Computed values

SrLa2Zn3 in P4/mmm was studied in PBEsol, where its C33 equals 69.74 GPa, its C44 equals 30.58 GPa, its isotropically averaged Drude plasma energy equals 3.522 eV, its intraband plasma frequency ω_p (E ∥ ab) equals 3.744 eV, its bare c-axis plasma frequency ω_p,c equals 3.031 eV and its (ρλ)_avg over directions equals 18.52 10⁻¹⁶ Ω m².
rhombohedral BiGaO3 in #161 was studied in PBEsol, where its C33 equals 177.8 GPa, its C44 equals 44.69 GPa, its VRH Poisson's ratio equals 0.325, its aggregate compressional wave velocity V_P equals 4.577 km/s, its v_t (polycrystal) equals 2.330 km/s and its Debye temperature from elastic wave velocities equals 339.1 K.
Within HSE12s, tetragonal SrCa2Ga in #123 is found to have a C33 of 32.65 GPa, a C44 of 16.24 GPa, a VRH Poisson's ratio of 0.212, an aggregate compressional wave velocity V_P of 3.887 km/s, a v_t (polycrystal) of 2.349 km/s and a Debye temperature from elastic wave velocities of 231.7 K.
tetragonal NiCuS2 in #115 was studied in r²SCAN+rVV10, where its C33 equals 40.98 GPa, its C44 equals 8.71 GPa, its ω_max(Γ) of the simulation cell equals 309.6 cm-1 and its VRH Poisson's ratio equals 0.316.
Within PBEsol, tetragonal Ta3FeRh2 in #123 is found to have a C33 of 396.0 GPa, a C44 of 83.59 GPa, a VRH Poisson's ratio of 0.369, an aggregate compressional wave velocity V_P of 4.880 km/s, a v_t (polycrystal) of 2.226 km/s and a Debye temperature from elastic wave velocities of 303.9 K.
Within HSEsol, rhombohedral Ba2Mg3Al in #166 is found to have a C33 of 48.25 GPa, a C44 of 16.88 GPa, a VRH Poisson's ratio of 0.250, an aggregate compressional wave velocity V_P of 3.823 km/s, a v_t (polycrystal) of 2.208 km/s and a Debye temperature from elastic wave velocities of 232.8 K.
CsTlTiF6 in P312 was studied in PBEsol, where its C33 equals 13.86 GPa, its C44 equals 6.48 GPa, its VRH Poisson's ratio equals 0.358, its aggregate compressional wave velocity V_P equals 2.382 km/s, its v_t (polycrystal) equals 1.121 km/s and its Debye temperature from elastic wave velocities equals 133.5 K.
tetragonal Zr2TaC2N in #139 was studied in PBEsol, where its C33 equals 622.7 GPa, its C44 equals 169.8 GPa, its isotropically averaged Drude plasma energy equals 6.204 eV, its intraband plasma frequency ω_p (E ∥ ab) equals 6.338 eV, its bare c-axis plasma frequency ω_p,c equals 5.927 eV and its (ρλ)_avg over directions equals 10.46 10⁻¹⁶ Ω m².
trigonal ordered Ba0.5Ca0.5ZnPb in #164 was studied in HSE06, where its C33 equals 36.70 GPa, its C44 equals 28.89 GPa, its VRH Poisson's ratio equals 0.206, its aggregate compressional wave velocity V_P equals 3.176 km/s, its v_t (polycrystal) equals 1.932 km/s and its Debye temperature from elastic wave velocities equals 207.0 K.
WC-type NbN (at 7.5 GPa) was studied in r2SCAN, where its C33 equals 859.4 GPa, its C44 equals 244.2 GPa, its VRH Poisson's ratio equals 0.230, its aggregate compressional wave velocity V_P equals 9.045 km/s, its v_t (polycrystal) equals 5.359 km/s and its Debye temperature from elastic wave velocities equals 803.7 K. In experiments on NbN (hexagonal epsilon-NbN, P63/mmc) at ambient pressure, the Poisson's ratio is 0.272 (ceramic, 300 K, ultrasonic interferometry), the longitudinal speed of sound is 8.77 km/s (ceramic, 300 K, ultrasonic interferometry), the transverse speed of sound is 4.91 km/s (ceramic, 300 K, ultrasonic interferometry) and the Debye temperature is 738 K (ceramic, 300 K, from elastic constants, ultrasonic interferometry).
tetragonal ScZr2ZnN in #123 was studied in SG4, where its C33 equals 260.1 GPa, its C44 equals 86.16 GPa, its VRH Poisson's ratio equals 0.228, its aggregate compressional wave velocity V_P equals 6.616 km/s, its v_t (polycrystal) equals 3.926 km/s and its Debye temperature from elastic wave velocities equals 505.3 K.
Within PBEsol, tetragonal SrZn4Si3 in #123 is found to have a C33 of 124.6 GPa, a C44 of 50.60 GPa, a VRH Poisson's ratio of 0.294, an aggregate compressional wave velocity V_P of 4.987 km/s, a v_t (polycrystal) of 2.694 km/s and a Debye temperature from elastic wave velocities of 343.6 K.